Calculations on Ta2NbN3 [P6_3/mmc] with SOGGA yield a density of states within about 0.4 eV of the Fermi energy of 0.275 states/eV per atom. Calculations on MgZrZn2 [P4/mmm] with DFT (PBEsol) yield a θD from the mean sound velocity of 337.5 K. Calculations on a phosphorus-for-sulfur substitution (6-fold site) in Nb3S4 [P6_3/m] (1/16 substitution) with GFN1-xTB (tight binding) yield a density of states within about 0.4 eV of the Fermi energy of 0.950 states/eV per atom. Calculations on Zr5Se4 [I4/m] with DFT (PBEsol) yield a formation enthalpy of -1.23 eV atom⁻¹. With HSE12s, we obtain for a Sr2MnO3F(100) slab [P4/nmm] (film thickness 7.6 Å) (remark: not the ground state) a highest spin moment of any atom of 3.485 μB. With HSE06 hybrid DFT, we obtain for a cubic Cs2NaAlF6(110) slab [Fm-3m] (film thickness 6.1 Å) an electron affinity of 1.33 eV. As measured, undoped ScCuO2 (3-layer polytype, R-3m) has an optical gap of 3.88 eV (powder, UV-vis absorption spectra). With PBEsol+U, we obtain for a tellurium-for-scandium substitution in delafossite ScCuO2 [R-3m] (1/7 substitution) (remark: doubtful) a calculated maximum bandgap in the neighbourhood of the Fermi energy of 1.827 eV. With PBEsol+D3(BJ), we obtain for the (010) surface of Cs2BaCd2Te4 [C2/m] (9.4 Å film) (remark: doubtful: it includes the strain energy of another functional's geometry) a surface energy σ of 0.59 J/m². Calculations on DySI [Pmmn] with BEEF-vdW (remark: not the ground state; doubtful: the gap is so narrow that the bands may be crossed or inverted) yield a calculated electronic band gap of 0.13 eV. Calculations on AgBC4N4 [P-43m] with PBEsol+D3(BJ) yield a calculated electronic band gap of 4.34 eV. With DFT (PBEsol), we obtain for an antimony-for-selenium substitution in Ag2CdSiS3Se [Cm] (1/4 substitution) a calculated energy gap between occupied and unoccupied states of 0.000 eV. Calculations on Zn substituting for Co (11-fold site) in FeCo2Ge2 [Pmma] (1 in 12) with r2SCAN meta-GGA yield a substitution energy E_sub of 0.73 eV. With HISS, we obtain for HfSiC2 [P-4m2] a calculated maximum bandgap in the neighbourhood of the Fermi energy of 0.970 eV and a calculated energy gap between occupied and unoccupied states of 0.970 eV. With HSE06 hybrid DFT, we obtain for a (10-10)-oriented film of AuBi (slab thickness of about 12 Å) a workfunction of 3.99 eV. With r2SCAN meta-GGA, we obtain for a sulfur-for-oxygen substitution (site 4 of 4) in La2ZnO4 [P-1] (1/16 substitution) a substitution energy E_sub of 1.66 eV. Calculations on Pt3SeTe5 [P31m] with DFT (PBEsol) yield a formation enthalpy of -0.41 eV atom⁻¹. With HSE06+D3(BJ), we obtain for an arsenic-for-selenium substitution (site 5 of 5) in Zr2Sn3S5Se5 [P3m1] (1/15 substitution) (remark: doubtful: it includes the strain energy of another functional's geometry) a substitution energy E_sub of 2.55 eV. Calculations on a LaYO3(10-11) slab [P6/mmm] (film thickness 12.1 Å) with r2SCAN meta-GGA yield a surface energy σ of 0.78 J/m². With r2SCAN meta-GGA, we obtain for a Pt3S2Se2Te2(010) slab [Cm] (film thickness 3.8 Å) an electron affinity of 4.70 eV. Calculations on CuAl2AsSe2 [I-4m2] with DFT (PBEsol) yield a calculated electronic band gap of 0.68 eV. Calculations on a neutral carbon-site vacancy (next to 6 Ti) in HfTi3C2 [P-3m1] (36-atom supercell, elemental reference states) with r2SCAN meta-GGA yield a defect formation energy of 3.00 eV. Calculations on CaZnPH [R-3m] with r2SCAN meta-GGA yield an a-axis lattice constant of 4.008 Å, a cell parameter along the c axis of 28.67 Å, a theoretical density of 3.434 g/cc, a mean distance to the closest neighbouring atom of 2.127 Å and a shortest interatomic contact of 1.719 Å. Calculations on the (100) surface of Fe2Pt2Ni3 [C2/m] (4.1 Å film) with BEEF-vdW yield a magnetization M of 1.30 Bohr magnetons per atom. With r2SCAN+SOC, we obtain for a tungsten-for-scandium substitution (13-fold site) in Sc4HfRu [P4/mmm] (1/16 substitution) (remark: doubtful: it includes the strain energy of another functional's geometry) a substitution energy E_sub of 1.98 eV. With HSE06 hybrid DFT, we obtain for a Sr2ZnNAs(100) slab [P2_1/m] (film thickness 6.5 Å) an ionization potential of 2.52 eV. With r2SCAN+D3(BJ)-ATM, we obtain for a tungsten-for-titanium substitution in TiPd2Au4 [C2/m] (1/4 substitution) a density of states within about 0.4 eV of the Fermi energy of 0.425 states/eV per atom. With DFT (PBEsol), we obtain for SnGeO4 [C2/m] a volume of 13.3 Å³ per atom. With r2SCAN meta-GGA, we obtain for a Mg2Ru2Sn(100) slab [P4/mbm] (film thickness 9.9 Å) a density of states within about 0.2 eV of the Fermi energy of 0.821 states/eV per atom. Calculations on a neutral platinum-site vacancy in TiTcPtAl [F-43m] (32-atom supercell, elemental reference states) with DFT (PBEsol) yield a defect formation energy of 4.33 eV. Calculations on a neutral indium-site vacancy in Ta3In2Se6 [C2] (33 atoms/cell) with DFT (PBEsol) yield a density of states within about 0.4 eV of the Fermi energy of 0.394 states/eV per atom. With SevenNet-0 (machine-learned potential), we obtain for a neutral nitrogen-site vacancy (site 3 of 3) in Hf4Zr2CN5 [C2/m] (36-atom supercell, elemental reference states) a defect formation energy of 3.22 eV. With HSE06+D3, we obtain for a two-dimensional (2D) nanosheet of ZrSn2Se6 [P-31m] (2-layer) a cleavage energy Ecl of 0.22 J/m².